DFT results

Calculations on ordered PbSe₀.₅S₁.₅ in Cmmm with HSE06 yield a relative energy E_rel (reference: Fmm2 ordering) of -2.668 meV per atom.
With r²SCAN, we obtain for Ge₄Pd in P3₁21 a ΔH_f of 0.05 eV/atom.
With optB88-vdW, we obtain for AlCr₂Ru₃ in P4/mmm (remark: doubtful: it includes the strain energy of another functional's geometry) a ΔH_f of -0.13 eV/atom.
With TASK, we obtain for Ag₂HfO₆W in Fm3̄m a m_h* (harmonic average over directions) of 1.831 m₀.
Calculations on ordered In₀.₅Al₀.₅P₀.₅Sb₀.₅ in R3m with r²SCAN yield a ΔH_f of -0.28 eV/atom.
With PBEsol, we obtain for ordered K₀.₆Na₀.₄Br in I4/mmm (at the lattice parameters of K₃In₂Br₅) a m_e* of 0.37 m₀.
Calculations on Nb7Ru in Im-3m with LDA yield a cell volume per atom of 16.7 Å3/atom.
With PBEsol0, we obtain for Br₆ClCu₃I₂ in C2/m (at the lattice parameters of Ag₃I₂ClBr₆) a calculated smallest direct gap of 1.404 eV.
Calculations on CO2-III in Cmce (-2.4% uniaxial strain along [100]) with GLLB-SC yield a m_h* (harmonic average over directions) of 3.720 m₀.
Measurements on Bi2MoO6 (Pca21) find a volume of 13.64 Å³/atom (diffraction). With PBEsol, we obtain for Bi₂MoO₆ in I4̄2m a cell volume per atom of 15.5 Å3/atom.
Calculations on C₂In₄SnTe in P6̄m2 with TM yield a ΔH_f of 0.54 eV/atom.
With HISS, we obtain for Y9ZnGa2 in Cmmm a cell volume per atom of 28.9 Å3/atom.
With GW (G0W0@r2SCAN), we obtain for CdIn₂O₆Si in R3 (+3% uniaxial deformation along [0001]) a calculated smallest direct gap of 2.738 eV.
With mBEEF, we obtain for B8 aluminum arsenide ((0001)-plane biaxial strain: +1%) an electronic density of states near the Fermi level (within about 0.2 eV) of 0.121 states/eV per atom, a strain energy E_s of 2.192 meV per atom and an average in-plane stress (tensile positive) of 2.076 GPa.
Calculations on B₂BaIn₂O₇ in Cmcm with HSEsol yield a calculated smallest direct gap of 4.634 eV.
When unstrained Ni (fcc, Fm-3m) is measured, the saturation moment per atom is 0.61 μB (298 K). Calculations on Ni in Fm-3m (+1% biaxial strain in the (110) plane) with PBEsol+SOC yield a magnetization M of 0.61 μB per atom.